Computed values

MgCd4HgS6 (space group Cm)
functional: SevenNet-0 (machine-learned potential)
Θ_D (elastic): 204.5 K

AgInCl4 (space group P-1)
functional: PBE
remark: doubtful
orientationally averaged effective hole mass (harmonic average): 3.022 m0

β-FeTe, V_Fe^× center, supercell size: 32 atoms
functional: r²SCAN+rVV10
electronic DOS in a window of about ±0.4 eV centered on the Fermi energy: 0.539 states/eV per atom
spin polarisation near the Fermi level: 4.75 %
highest spin moment of any atom: 2.856 μB

rock-salt TiN (space group Fm-3m), Mo substituting for Ti, 1 in 16
functional: PET-MAD-S 1.6 (machine-learned potential)
substitutional energy: 3.19 eV

BiSbSeTe2 (space group R3m), two-dimensional crystal, 3 layers thick
functional: r²SCAN+rVV10
calculated E_g (direct): 0.237 eV

Li3Cl2I (space group I4/mmm), (1 0 0) surface, 9.7 Å slab
functional: LDA
remark: doubtful: the cell's symmetry or starting geometry may have kept it from a lower structure
calculated E_g (direct): 2.816 eV

Ni6MoSi6 (space group P6/mmm), (10-11) surface, 11.0 Å slab
functional: PBE
specific surface energy: 1.76 J/m2

KLaZrSnO6 (space group I4/mmm)
functional: SevenNet-0 (machine-learned potential)
bulk modulus: 152 GPa

ZrSiC2 (space group R3m)
functional: PET-OMAD-S (machine-learned potential)
formation energy from the elements: 0.04 eV atom⁻¹

1T-SnSe2 (space group P-3m1), sheet, 2 layers
functional: PBE+D3(BJ)
average nearest-neighbor distance ⟨d_NN⟩: 2.731 Å
thickness excluding van der Waals radii: 9.186 Å
mean layer spacing: 5.986 Å

ZnSiN2 (space group P3m1)
functional: PBE
bulk modulus: 167 GPa

SiSe2 (space group C2/c)
functional: r2SCAN
calculated band gap: 2.06 eV
measured: SiSe2 (phase not stated): band gap 2.4 eV

ordered W0.75Mo0.25Se2 (space group P-6m2)
functional: PBE0
calculated largest E_g near the Fermi energy: 2.003 eV
calculated occupied-unoccupied gap: 2.003 eV

HfNb2VO8 (space group P2/m)
functional: PBEsol
cell volume per atom: 11.5 Å³ per atom

B3 AlP, Te_P center, substituted fraction x = 1/16
functional: PET-OMat-S (machine-learned potential)
substitutional energy: 0.88 eV

In2Ga2P2SbAs (space group Cm)
functional: PBEsol
cell volume per atom: 25.5 Å³ per atom

montroydite (HgO), N_O center, substituted fraction x = 1/16
functional: r²SCAN+D4
total magnetization of the cell: 1 μB
highest spin moment of any atom: 0.591 μB

PbS, (001) film, about 15 Å thick
functional: PBEsol+U
ionization energy: 4.18 eV

CdZnAl2Ga2O8 (space group Imm2)
functional: PBEsol+U
remark: doubtful
orientationally averaged effective hole mass (harmonic average): 1.098 m0

CsCl-type FeTi
functional: r2SCAN
cell volume per atom: 12.7 Å³ per atom
measured: volume 13.18 Å³/atom (diffraction)

hexagonal La2O3, La_i^× center, La-rich limit, 30-atom supercell
functional: PET-OMat-S+D3(BJ) (machine-learned potential)
formation energy: 4.99 eV

NiCuAl3 (space group P3m1), (11-20) surface, 4.1 Å slab
functional: PBEsol
work function: 4.69 eV

LaYO3 (space group P3m1), (11-20) surface, 3.8 Å slab
functional: PBE0@PBE
ionization energy: 6.00 eV

ordered Ga0.5Al0.5N (space group Pmc21)
functional: PET-MAD-S 1.6 (machine-learned potential)
formation energy from the elements: -1.16 eV atom⁻¹